Q: What does GGA-PBEsol give for a (1 1 0)-oriented tetragonal ordered Cd₀.₅Zn₀.₅Te surface [I4̄2d] (slab thickness = 4.5 Å)?
A: The E_vac − E_CBM is 3.25 eV.

In experiments on CdTe (cubic, F-43m), the electron affinity is 4.4 eV.
Q: What does PBE+D3(BJ) give for a (112̄0)-oriented wurtzite cadmium telluride surface (slab thickness = 7.0 Å)?
A: The E_vac − E_CBM is 3.64 eV.

Q: What does DFT-LDA give for a (0 1 0)-oriented monoclinic ordered HgS₀.₅Se₀.₂₅Te₀.₂₅ surface [Cm] (slab thickness = 6.5 Å)?
A: The E_vac − E_CBM is 4.23 eV.

Task: estimate the HSEsol result for a (0 1 0)-oriented monoclinic ordered In₀.₇₅Ga₀.₂₅N surface [Cm] (slab thickness = 6.9 Å).
Answer: E_vac − E_CBM 4.54 eV

Q: What does HSE06@PBE give for a (1 0 0)-oriented tetragonal zirconium oxysulfide surface [P4/nmm] (slab thickness = 9.0 Å)?
A: The E_vac − E_CBM is 3.79 eV.

Task: estimate the r2SCAN+rVV10 result for a sheet of 3R-WS2 [R3m] (1 layer).
Answer: E_vac − E_CBM 3.83 eV

When the (10-10) surface of GaN (P63mc) is measured, the electron affinity is 4.06 eV ((10-10) face, scanning tunnelling spectroscopy in vacuum).
Q: What does PBE0@PBE give for a (101̄0)-oriented wurtzite gallium nitride surface [P6₃mc] (slab thickness = 8.3 Å)?
A: The E_vac − E_CBM is 3.34 eV.

In experiments on SiO2 (amorphous), the electron affinity is 0.9 eV (300 K, approximate).
Q: What does r²SCAN give for the (0001) surface of alpha-quartz SiO2 [P3221] (5.4 Å film)?
A: The E_vac − E_CBM is 4.37 eV.